Simulation summary

We ran r2SCAN+rVV10 on Ag8Cd3Sn4VSe12S4 (Cm) and found that its bulk modulus K is 53 GPa.
We ran r2SCAN on EuRhIn (Pnma) and found that its bulk modulus K is 78 GPa.
When Y2Ni3IrGe4 (P4mm) is calculated with r2SCAN, the bulk modulus K is 141 GPa.
When Nb4VSi3 (I4/mcm) is calculated with r2SCAN, the bulk modulus K is 207 GPa.
We ran r2SCAN on ZnIn2SnP4 (I-4) and found that its bulk modulus K is 71 GPa.
When Ag2SiSeS2 (Imm2) is calculated with r2SCAN+rVV10, the bulk modulus K is 62 GPa.
When CaPdAs (Pnma) is calculated with r2SCAN, the bulk modulus K is 86 GPa.
When Cu8Hg3RhSi4Te8Se8 (C2) is calculated with r2SCAN+rVV10, the bulk modulus K is 65 GPa.
We ran r2SCAN on Dy4Sb3 (I-43d) and found that its bulk modulus K is 73 GPa.
We ran r2SCAN on V8Co (C2/m) and found that its bulk modulus K is 178 GPa.
As measured, MnN (I4/mmm) has a bulk modulus of 173 GPa (powder, X-ray diffraction in a diamond anvil cell). When NaCl-type manganese mononitride is calculated with r2SCAN, the bulk modulus K is 204 GPa.
We ran r2SCAN on TiFePt2 (P4/mmm) and found that its bulk modulus K is 210 GPa.
We ran r2SCAN+rVV10 on CaYIr4 (F-43m) and found that its bulk modulus K is 205 GPa.
When Ir3Zn (Imm2) is calculated with r2SCAN, the bulk modulus K is 300 GPa.
When Cu5Zn8 (I-43m) is measured, the bulk modulus is 121 GPa (synchrotron powder XRD in a diamond anvil cell to 50 GPa). When Cu5Zn8 (I-43m) is calculated with r2SCAN+rVV10, the bulk modulus K is 132 GPa.
We ran r2SCAN on Ti2Co3Pt3 (Pmmm) and found that its bulk modulus K is 215 GPa.
When CoAsS (Pmn21) is calculated with r2SCAN+rVV10, the bulk modulus K is 147 GPa.
When MnAu3In20Se32 (Fmm2) is calculated with r2SCAN+rVV10, the bulk modulus K is 34 GPa.
We ran r2SCAN on Nd5Ni6In11 (Cmmm) and found that its bulk modulus K is 85 GPa.
We ran r2SCAN+rVV10 on CdIn2GeAs4 (I-4) and found that its bulk modulus K is 61 GPa.
We ran r2SCAN+rVV10 on Pd5Te6 (C2/m) and found that its bulk modulus K is 65 GPa.
We ran r2SCAN on Ce2Ga3Sn3 (Pmmm) and found that its bulk modulus K is 60 GPa.
When W3B (Cmcm) is calculated with r2SCAN, the bulk modulus K is 333 GPa.
When Li2GeVO5 (P4/nmm) is calculated with r2SCAN, the bulk modulus K is 104 GPa.